DFT results

compound & symmetry & case & functional & remark & result & measured \\
\hline
LiTl$_2$GaF$_6$ & Fm$\bar{3}$m & - & DFT-HSE06 & - & computed smallest direct gap 5.35 eV & - \\
NaBiFeTaO6 & R3 & - & r2SCAN+U & - & bulk modulus K 119 GPa & - \\
LaTaON2 & Pna21 & - & rev-vdW-DF2 & - & ρ$_{calc}$ 9.10 g/cm³; formation energy ΔE$_{cp}$ relative to the most competing phases 9 meV per atom & - \\
Sc$_{15}$Os$_5$C$_{19}$ & Cm & - & r2SCAN+rVV10 & - & shear modulus of elasticity 115 GPa; modulus of elasticity in tension 289 GPa & - \\
AlSb & - & start: r²SCAN & GW (G0W0 from r2SCAN) & - & computed band gap E$_g$ 1.94 eV & band gap = 1.6 eV (zincblende, 0 K) \\
SrCu$_2$Ge$_2$ & I4/mmm & - & r2SCAN+rVV10 & - & ω$_p$,mid/ω$_p$,max (principal values) 0.80; solar absorptivity of a planar surface 44 %; daylight transmittance at a film thickness of 10 nm 40 %; plasmonic FOM (−Re ε/Im ε) at 633 nm 0.00; optical reflectance for 633 nm light 34 %; reflectance contrast between polarisations at 633 nm 3 points & - \\
AgTe$_3$ & R$\bar{3}$m & wavelength: 633, thickness: 10 & r2SCAN+rVV10 & - & lowest of the three principal plasma energies 6.14 eV; ω$_p$,mid/ω$_p$,max (principal values) 0.80; optical reflectance for 633 nm light 88 %; plasmonic FOM (−Re ε/Im ε) at 633 nm 2.24; perceptual lightness L* 95; colour coordinate a* 0.00 & - \\
MoO$_3$ & Pmc2$_1$ & - & r2SCAN+U & - & ρ$_{calc}$ 4.40 g/cm³; formation energy ΔE$_{cp}$ relative to the most competing phases 7 meV per atom & MoO3 (Pnma): density = 4.7 g/cm³ (298 K) \\
Na$_4$Li$_3$Mo$_3$O$_{12}$Cl & P$\bar{4}$3n & - & DFT-r2SCAN & - & bulk modulus K 33 GPa & - \\
BaTiO(BO$_3$)F & P1 & - & DFT-r2SCAN & - & ρ$_{calc}$ 4.26 g/cm³; formation energy ΔE$_{cp}$ relative to the most competing phases 112 meV per atom; crystal binding energy relative to isolated atoms 6.35 eV atom⁻¹ & - \\
Sr$_4$Sb$_2$Se & Cc & (021) slab, another cut of the same face & r2SCAN+rVV10 & may be polar & surface energy 0.83 J/m^2 & - \\
BaPtP$_2$O$_7$ & Pnna & - & r2SCAN+rVV10 & - & ρ$_{calc}$ 5.31 g/cm³; formation energy ΔE$_{cp}$ relative to the most competing phases 59 meV per atom; crystal binding energy relative to isolated atoms 5.53 eV atom⁻¹ & - \\
V(O$_2$)F$_3$ & Cmcm & - & the Bethe-Salpeter equation for an X-ray absorption spectrum (on r2SCAN's bands) & - & BSE absorption cross-section at the first O K-edge peak 2.70 Mb & - \\
NaNi$_2$O$_4$ & P2/m & - & r2SCAN+U & - & shear modulus of elasticity 43 GPa; modulus of elasticity in tension 113 GPa & - \\
SrCa$_3$Al$_{16}$O$_{28}$ & P2 & - & DFT-r2SCAN & - & volume per atom 12.6 Å3/atom & - \\
PbSn$_3$Se$_4$ & Pm & temperature: 900, bands: hse06, carriers: electrons, doping: 19 & r2SCAN's bands fitted to HSE06's (with spin-orbit coupling) & - & energy gap E$_g$ of the band structure used, at the HSE06+SOC level 0.83 eV & - \\
Li$_5$AgTa$_2$Te$_8$ & I$\bar{4}$m2 & temperature: 300 & Boltzmann equation in the hybrid HSE06 & - & average lattice thermal conductivity at 300 K from the Boltzmann transport equation (HSE06) 1.07 W/mK; lattice thermal conductivity along the least conductive direction at 300 K (BTE, HSE06) 1.03 W/mK; lattice thermal conductivity anisotropy ratio κ$_{max}$/κ$_{min}$ at 300 K (BTE, HSE06) 1.14; average frequency-normalised phonon broadening at 300 K at the HSE06 level 3.8 %; relative coherence contribution to the lattice thermal conductivity at 300 K (BTE, HSE06) 6.17 % & - \\
ordered Ba$_{0.5}$Sr$_{0.5}$O & Fd$\bar{3}$m & - & DFT-HSE06 & - & computed band gap E$_g$ 3.84 eV & - \\
Rb$_3$CuAu$_3$ & Cmcm & - & DFT-r2SCAN & - & ω$_p$,mid/ω$_p$,max (principal values) 0.62; solar absorptivity of a planar surface 54 %; plasmonic FOM (−Re ε/Im ε) at 1064 nm 0.83; optical reflectance for 1064 nm light 55 %; reflectance contrast between polarisations at 1064 nm 54 points & - \\
La3VO7 & Cm & (010) surface & DFT-r2SCAN & - & surface energy 1.15 J/m^2 & - \\
VSe & P63/mmc & - & Boltzmann equation in r2SCAN & - & r2SCAN BTE coherent share of κ$_{lat}$ at 300 K 0.88 %; r2SCAN average phonon linewidth-to-frequency ratio at 300 K 0.6 % & - \\
Be$_2$B$_2$O$_5$ & Imm2 & - & DFT-r2SCAN & - & ρ$_{calc}$ 3.13 g/cm³; formation energy ΔE$_{cp}$ relative to the most competing phases 120 meV per atom; crystal binding energy relative to isolated atoms 6.44 eV atom⁻¹ & - \\
BaCeO$_3$ & Pnma & - & DFT-r2SCAN & - & volume per atom 17.1 Å3/atom & volume = 17.11 Å³/atom (diffraction) \\
LiCuAsP$_3$ & P2$_1$ & - & r2SCAN+rVV10 & - & shear modulus of elasticity 37 GPa; modulus of elasticity in tension 95 GPa & - \\